DFT results

Q: What does PBEsol give for a neutral Au-site vacancy in TlAuP2 (space group R3m) (28-atom simulation cell)?
A: The density of states within about 0.4 eV of the Fermi level is 0.453 states/eV per atom.

Q: What does optB88-vdW give for an Al dopant on a Si site (next to 2 Ge, 1 Ir and 5 Ni) in IrNi3GeSi3 (space group Pm) (substituted fraction x = 1/12)?
A: The density of states within about 0.4 eV of the Fermi level is 0.290 states/eV per atom.

Task: estimate the optB88-vdW result for NbB2 (space group Cmmm).
Answer: density of states within about 0.4 eV of the Fermi level 0.351 states/eV per atom

Q: What does optB88-vdW give for RuCo2NiSi8 (space group Cmmm)?
A: The density of states within about 0.4 eV of the Fermi level is 0.336 states/eV per atom.

Q: What does r2SCAN give for ZrTiNbN3 (space group C2)?
A: The density of states within about 0.4 eV of the Fermi level is 0.395 states/eV per atom.

Task: estimate the r2SCAN result for a neutral C-site vacancy in Ge5C (space group P3m1) (24-atom simulation cell).
Answer: density of states within about 0.4 eV of the Fermi level 0.159 states/eV per atom

Q: What does r2SCAN give for a neutral Au vacancy (16-fold site) in CaAu5 (space group F-43m) (24-atom cell)?
A: The density of states within about 0.4 eV of the Fermi level is 0.287 states/eV per atom.

Task: estimate the SCAN result for Hf3WAl2C2 (space group P3m1).
Answer: density of states within about 0.4 eV of the Fermi level 0.332 states/eV per atom

Q: What does PBE+SOC give for an Ag dopant on a Pt site (6-fold site) in BaPt5 (space group P6/mmm) (with 10% silver) (remark: doubtful: the average over energy may be far from the value at the Fermi level itself, and can even change the other way)?
A: The density of states within about 0.4 eV of the Fermi level is 0.726 states/eV per atom.

Q: What does PBEsol give for face-centered cubic zinc?
A: The density of states within about 0.4 eV of the Fermi level is 0.318 states/eV per atom.

Q: What does RPBE give for a Mo dopant on a Pd site in 1T-palladium ditelluride (25% Mo doping, -1% biaxial strain in the (0001) plane)?
A: The density of states within about 0.4 eV of the Fermi level is 0.591 states/eV per atom.

Q: What does PBEsol give for SrInCdSb2 (space group P3m1)?
A: The density of states within about 0.4 eV of the Fermi level is 0.278 states/eV per atom.

Q: What does PBE give for MoSiC2 (space group P-4m2)?
A: The density of states within about 0.4 eV of the Fermi level is 0.659 states/eV per atom.

Task: estimate the vdW-DF2 result for a W dopant on a Ti site in CsCl-type TiRu (with 25% tungsten) (remark: doubtful).
Answer: density of states within about 0.4 eV of the Fermi level 0.950 states/eV per atom

Q: What does r2SCAN give for InC (space group Fm-3m)?
A: The density of states within about 0.4 eV of the Fermi level is 0.506 states/eV per atom.

Task: estimate the rev-vdW-DF2 result for a S dopant on a Br site (site 3 of 3) in Ru2ClBr5 (space group Amm2) (with 20% sulfur).
Answer: density of states within about 0.4 eV of the Fermi level 0.677 states/eV per atom

Q: What does r2SCAN give for a Si dopant on a P site in Mo2PAs3 (space group Cm) (substituted fraction x = 1/6)?
A: The density of states within about 0.4 eV of the Fermi level is 0.304 states/eV per atom.

Task: estimate the r2SCAN result for a W dopant on a Ti site in C49-titanium disilicide (with 25% tungsten).
Answer: density of states within about 0.4 eV of the Fermi level 0.367 states/eV per atom

Q: What does r2SCAN give for a C dopant on a Si site in MnP-type palladium monosilicide (space group Pnma) (substituted fraction x = 1/16)?
A: The density of states within about 0.4 eV of the Fermi level is 0.284 states/eV per atom.

Task: estimate the r2SCAN result for alpha-tin.
Answer: density of states within about 0.4 eV of the Fermi level 0.066 states/eV per atom

Q: What does PBE give for C15 ZrFe2 (space group Fd-3m)?
A: The density of states within about 0.4 eV of the Fermi level is 0.887 states/eV per atom, the spin polarisation near the Fermi level is -14.53 % and the largest spin moment on one atom is 1.879 μB.
Experiment gives it an ordered moment of 2.11 μB (for Fe, leaving out a diffuse negative magnetisation, at 4.2 K, by polarised neutron diffraction, on a single crystal).

Task: estimate the r2SCAN result for TaWS3Te (space group P3m1).
Answer: density of states within about 0.4 eV of the Fermi level 0.402 states/eV per atom

Task: estimate the r2SCAN result for neutral B at an interstitial site in Be5Zr (space group P6/mmm) (54-atom simulation cell).
Answer: density of states within about 0.4 eV of the Fermi level 0.242 states/eV per atom

Task: estimate the PBEsol result for a P dopant on an O site (site 2 of 3) in RhIr3O8 (space group Cmmm) (substituted fraction x = 1/16).
Answer: density of states within about 0.4 eV of the Fermi level 0.472 states/eV per atom